Calculated properties

With PET-OMat-S (machine-learned potential), we obtain for tetragonal Ba$_3$GeO$_5$ (I4/mcm) (biaxially strained by +1.5% in the (001) plane) an atomic volume of 18 Å3/atom.

With MACE-MPA-0 (machine-learned potential), we obtain for orthorhombic Tl$_2$OsCl$_3$Br$_3$ (Fmm2) an atomic volume of 31 Å3/atom.

Calculations on trigonal WMo$_2$CrN$_4$ (P3m1) (uniaxially strained by -3% along [0001]) with PET-OMat-S (machine-learned potential) yield an atomic volume of 10 Å3/atom.

Calculations on α-cesium tin iodide (uniaxially strained by +2% along [001]) with GGA-PBEsol yield an atomic volume of 47 Å3/atom. Experimentally, unstrained CsSnI3 (Pnma) has a volume of 43.59 Å³/atom (300 K, diffraction).

Calculations on tetragonal CoPtGeSi (P4mm) with rev-vdW-DF2 yield an atomic volume of 14 Å3/atom.

Calculations on CsCl-type LiMg (pressure: 3 GPa) with revPBE yield an atomic volume of 19 Å3/atom.

Calculations on cubic Ti$_6$IrAu (Pm$\bar{3}$) (uniaxially strained by +1.5% along [001]) with PET-MAD-S 1.6 (machine-learned potential) yield an atomic volume of 16 Å3/atom.

With PBE+U, we obtain for orthorhombic CuFeSiO$_4$ (Pnma) an atomic volume of 11 Å3/atom.

Calculations on tetragonal TiCo$_2$Al (P4/mmm) with MACE-MPA-0 (machine-learned potential) yield an atomic volume of 12 Å3/atom.

Calculations on Th2S3-type titanium(III) oxide (Pnma) with SevenNet-0 (machine-learned potential) yield an atomic volume of 9 Å3/atom. In the lab, Ti2O3 (R-3c) shows a volume of 10.53 Å³/atom (diffraction).

With GGA-PBE, we obtain for orthorhombic Cs$_3$Na$_3$O$_2$Br$_2$ (Fmmm) an atomic volume of 30 Å3/atom.

With r²SCAN, we obtain for rhombohedral K$_4$CdP$_2$ (R$\bar{3}$m) (uniaxially strained by -1.6% along [11$\bar{2}$0]) an atomic volume of 36 Å3/atom.

Calculations on tetragonal Ba$_2$TiSnO$_6$ (P4/mmm) (uniaxially strained by +3% along [110]) with LAK yield an atomic volume of 14 Å3/atom.

Calculations on monoclinic Ti$_5$Nb$_2$N$_7$ (C2/m) (biaxially strained by +1.5% in the (010) plane) with GGA-PBE yield an atomic volume of 10 Å3/atom.

With r²SCAN, we obtain for trigonal K$_3$NaS$_2$O$_8$ (P$\bar{3}$m1) an atomic volume of 14 Å3/atom. Experimentally, it has a volume of 14.59 Å³/atom (diffraction).

Calculations on In3Ga3N4As2 (Cm) (+2% biaxial strain in the (001) plane) with GGA-PBEsol yield an atomic volume of 17 Å3/atom.